- MoVSi4 (F222, no. 22): GGA-PBEsol density 5.549 g/cm³, mean distance to the nearest neighbour 2.489 Å, lattice constant a 4.535 Å, lattice constant b 8.049 Å, lattice constant c 8.502 Å, mean distance from the V site to its 14 nearest neighbours 2.749 Å
- Bi (bismuth) (P4/nmm, no. 129): PW91 (remark: doubtful) volume 35.1 Å³ per atom; vs experimental value: Bi (R-3m): volume 35.38 Å³/atom (diffraction)